First-principles data

compound, space group, system, theory, remark, result, observed
SrLa2S2F4, No. 139, "substitutional Hf impurity at the La site, 1 of 10 replaced", r²SCAN, -, energy of substitution 3.60 eV, -
TiHf2NbC4, R3m, "(11-20) surface, 8.0 Å film", HSEsol, -, work function Φ 3.73 eV, -
(11-20) ordered Rb0.5K2.5P surface, No. 156, thickness t = 14.1 Å, HSE, -, ionization potential (IP) 2.34 eV, -
scandium orthovanadate (ScVO4), No. 15, "substitutional Ru impurity at the vanadium site, 1 of 4 replaced", r²SCAN, -, a 7.124 Å; lattice constant b 10.59 Å; unit cell dimension c 4.952 Å; mean distance between the dopant and its 4 nearest neighbours 1.850 Å; ΔV_atom/V_atom 0.243 %, -
(010) Pd3Au4 surface, No. 71, thickness t = 9.8 Å, optB88-vdW, doubtful: it includes the strain energy of another functional's geometry, specific surface energy 1.56 J m-2, -
V5Al3, I4/mmm, "(100) surface, 3.7 Å film", r²SCAN, -, specific surface energy 2.16 J m-2, -
TaCu2Al, No. 99, "neutral Al-on-Ta antisite defect, relative to the pure elements, supercell of 32 atoms", HSE, doubtful: it includes the strain energy of another functional's geometry, ΔE_f 0.04 eV, -
ordered ZnGa1.5In1.5, No. 12, -, HSE, -, "near-Fermi-level density of states (DOS, window half-width ≈ 0.4 eV) 0.336 states/eV per atom", -
IrNi3Se8, -, sheet, BLYP, -, "near-Fermi-level density of states (DOS, window half-width ≈ 0.4 eV) 0.517 states/eV per atom", -
BeZnSn2As4, I-4, "(100) surface, 14.3 Å film", HSE, -, ionization potential (IP) 5.19 eV, -
HfTa2Si2, P4/mbm, -, r²SCAN, -, "near-Fermi-level density of states (DOS, window half-width ≈ 0.4 eV) 0.255 states/eV per atom", -
BaPd4B, No. 62, "substitutional Pt impurity at the Pd site (11-fold site), 1 of 16 replaced", MS-B86bl, doubtful: it includes the strain energy of another functional's geometry, energy of substitution -0.13 eV, -
1T-HfTe2, P-3m1, "sheet, 3 layers", r2SCAN+D3(BJ), -, "near-Fermi-level density of states (DOS, window half-width ≈ 0.2 eV) 0.160 states/eV per atom", -
Li3HTeO4, No. 11, -, GW (G0W0@r2SCAN), -, computed widest gap in the density of states around E_F 5.991 eV; computed highest occupied to lowest unoccupied eigenvalue gap 5.991 eV, -
RhPtNiAl3, No. 99, "neutral Al-on-Pt antisite defect, relative to the pure elements, supercell of 24 atoms", GGA-PBEsol, -, ΔE_f 1.97 eV, -
Y5TiN6, No. 12, -, OFR2, -, "near-Fermi-level density of states (DOS, window half-width ≈ 0.4 eV) 0.171 states/eV per atom", -
ScPb2BiO6, P21/c, -, HSE12s, -, computed widest gap in the density of states around E_F 2.660 eV; computed highest occupied to lowest unoccupied eigenvalue gap 2.660 eV, -
Hf2ZnC, Cmcm, "(001) surface, 6.7 Å film", r2SCAN+SOC, doubtful: it includes the strain energy of another functional's geometry, specific surface energy 1.87 J m-2, -
Ba2Ca2As2O, No. 139, "substitutional Ge impurity at the As site, 1 of 10 replaced", PBE0-1/3, -, computed highest occupied to lowest unoccupied eigenvalue gap 1.665 eV; total magnetization of the cell 1 μ_B; maximum spin magnetic moment on a single atom 0.452 μ_B, -
ScCuSnS3, Cmc21, "neutral S vacancy (next to 1 Cu, 2 Sc and 1 Sn), 36-atom cell", HSE, -, computed widest gap in the density of states around E_F 1.137 eV; computed highest occupied to lowest unoccupied eigenvalue gap 1.137 eV, -
Sr2YTaO6, I4/m, -, HSE, -, atomic volume 14.1 Å³/atom, "Sr2YTaO6 (P21/c): volume = 14.04 Å³/atom (293 K, diffraction)"
CaSnP2O8, No. 12, "substitutional Sb impurity at the Sn site, 1 of 4 replaced", DD-r2SCANH, -, computed highest occupied to lowest unoccupied eigenvalue gap 3.126 eV; total magnetization of the cell 1 μ_B; maximum spin magnetic moment on a single atom 0.253 μ_B, -
Sr4Zn3Ga, No. 25, -, r²SCAN, -, a 4.571 Å; lattice constant b 4.887 Å; unit cell dimension c 11.16 Å, -
(101) Sc3Pt2In surface, No. 123, thickness t = 12.6 Å, r2SCAN+SOC, -, work function Φ 3.78 eV, -